We ran PBE+D3(BJ) on wurtzite ZnSe [P63mc] and found that its volume is 22.7 Å³ per atom. Measurements on ZnSe (P63mc) find a volume of 22.39 Å³/atom (diffraction).

When Hf3N2O3 [Cmcm, no. 63] (+2.25% uniaxial strain along [001]) is calculated with GGA-PBE, the mean electron effective mass is 0.90 electron masses.

When L11 CuNi [R-3m, no. 166] is calculated with WC, the mean Fermi velocity is 3.559 10⁵ m/s and the energy relative to the P-6m2 structure is -12.07 meV/atom.

When AlGaB2N4 [P3m1, no. 156] (at 4 GPa) is calculated with revPBE+D3(BJ), the density of states within about 0.2 eV of the Fermi level is 0.362 states/eV per atom.

We ran GGA-PBE on CdTiBi2 [R-3m] and found that its lowest optical phonon at the zone centre (negative if imaginary) is 41.18 cm⁻¹.

When Al2GaInSe6 [R3, no. 146] (-1% uniaxial strain along [11-20]) is calculated with PET-MAD-S 1.6 (machine-learned potential), the volume is 21.9 Å³ per atom.

When RuBiO3 [R3m, no. 160] is calculated with r²SCAN, the net magnetic moment is 0.20 μB per atom.

When Sn2LaKS6 [P4/mmm, no. 123] is calculated with revPBE, the density of states within about 0.2 eV of the Fermi level is 0.166 states/eV per atom.

We ran GGA-PBE on HfZrO4 (HZO) [Cmmm, no. 65] (+2% uniaxial strain along [001]) and found that its longest distance from Zr to its first shell of neighbours is 2.127 Å and its mean transverse strain is -0.651 %.

We ran r2SCAN+rVV10 on Ge2VSbS5 [P3m1] and found that its computed band gap is 0.00 eV.

When Ba4Hf3ZrS12 [P-1] (-3% uniaxial strain along [001]) is calculated with PET-OMat-S+D3(BJ) (machine-learned potential), the energy relative to the unstrained cell is 8.127 meV/atom and the uniaxial stress, positive in tension is -3.716 GPa.

We ran GGA-PBE on SiC7 [P-43m, no. 215] (+2.4% biaxial strain in the (001) plane) and found that its lowest optical phonon at the zone centre (negative if imaginary) is 518.2 cm⁻¹.

When Si5Ge3 [P-43m, no. 215] (at 1.5 GPa) is calculated with r²SCAN, the lowest optical phonon at the zone centre (negative if imaginary) is 106.2 cm⁻¹.

When LiZnPS4 (lithium zinc thiophosphate) [I-4, no. 82] (-3% biaxial strain in the (001) plane) is calculated with PBE0@PBE, the computed smallest direct gap is 4.826 eV.

When β-TaNO [P21/c, no. 14] is calculated with HSE, the computed band gap is 3.10 eV. In experiments on TaNO (P21/c), the band gap is 2.37 eV (powder, optical).

We ran GGA-PBEsol on SnZnSeTe [P4/mmm] (remark: doubtful: it includes the strain energy of another functional's geometry) and found that its formation energy is -0.26 eV per atom.

When BaAg2Ga [R-3m] (+1% biaxial strain in the (0001) plane) is calculated with GGA-PBEsol, the computed band gap is 0.00 eV.

When VNb2Ti3N6 [Amm2, no. 38] is calculated with TPSS, the computed band gap is 0.00 eV.

When Na3AsSe4 [P-421c, no. 114] is calculated with PET-OMat-S (machine-learned potential), the elastic constant C44 is 8.70 GPa.

When 4H-silicon carbide (+2.4% shear strain between [11-20] and [1-100]) is calculated with GGA-PBEsol, the lowest optical phonon at the zone centre (negative if imaginary) is 186.5 cm⁻¹, the mean electronic relative permittivity is 7.216 and the long-wavelength refractive index (mean over directions) is 2.686. When unstrained SiC (4-layer polytype, P63mc) is measured, the electronic permittivity is 6.56 (in the basal plane, long-wavelength limit of Cauchy fit to measured indices). When unstrained SiC (4H, P63mc) is measured, the refractive index is 2.64 (at 600 nm).

We ran GGA-PBE on a 2D sheet of MoV2WO10 (+0.5% biaxial strain in its plane) and found that its mean distance to the nearest neighbour is 1.719 Å, its height between the outermost atoms is 6.364 Å, its shortest distance from W to its first shell of neighbours is 1.783 Å and its longest distance from W to its first shell of neighbours is 1.783 Å.

When Ti2BiKO6 [P4/mmm, no. 123] is calculated with PET-OMat-S (machine-learned potential), the volume is 12.2 Å³ per atom.

We ran r²SCAN on CdZr2 [I4/mmm, no. 139] (remark: without LO-TO splitting) and found that its highest zone-center phonon frequency is 178 cm⁻¹.

When Al2NP [P3m1, no. 156] is calculated with GGA-PBE, the lowest optical phonon at the zone centre (negative if imaginary) is 148.0 cm⁻¹.

When Ta2SnMnO8 [C2/m, no. 12] (+2.4% biaxial strain in the (100) plane) is calculated with GGA-PBEsol, the lattice constant a is 8.605 Å, the lattice constant b is 6.078 Å, the lattice constant c is 6.771 Å, the density is 6.232 g/cm³, the mean distance to the nearest neighbour is 1.878 Å and the shortest distance from Sn to its first shell of neighbours is 2.026 Å. Experiment gives unstrained Ta2SnMnO8 (wodginite, C2/c) a density of 7.69 g/cm³ (single crystal, natural mineral).

When AlAuTeSe [P4/nmm, no. 129] (-1.5% biaxial strain in the (001) plane) is calculated with LDA (VWN), the density of states within about 0.2 eV of the Fermi level is 0.233 states/eV per atom.

When rock-salt InN [Fm-3m] is calculated with PET-OMat-S (machine-learned potential), the shear modulus (Hill average) is 90.40 GPa, the Young's modulus (Hill average) is 225.9 GPa, the energy relative to the wurtzite structure is 217.6 meV/atom, the Poisson's ratio (Hill average) is 0.249, the longitudinal speed of sound in a polycrystal is 5.758 km/s and the transverse speed of sound in a polycrystal is 3.327 km/s.

We ran PBE+D3(BJ) on Bi7AsTe4 [P3m1] (on the lattice of Bi7AsSe4) and found that its mean distance to the nearest neighbour is 3.011 Å and its mean distance from the Te site to its first shell of neighbours is 3.106 Å.

We ran PET-OMat-S (machine-learned potential) on Mo2GaC MAX phase [P63/mmc] (+0.75% biaxial strain in the (0001) plane) and found that its energy relative to the unstrained cell is 1.128 meV/atom and its mean in-plane stress, positive in tension is 1.833 GPa.

When Cu2RhTa [P4/mmm, no. 123] is calculated with GGA-PBEsol, the formation energy is -0.01 eV per atom.

When Bi2Cd2S4IBr [Cm, no. 8] (+2.4% biaxial strain in the (001) plane) is calculated with PET-OMAD-S (machine-learned potential), the energy relative to the unstrained cell is 5.499 meV/atom and the mean in-plane stress, positive in tension is 1.396 GPa.

When Ag5InAsO6 [P312] (+0.5% biaxial strain in the (0001) plane) is calculated with GGA-PBEsol, the volume is 13.3 Å³ per atom.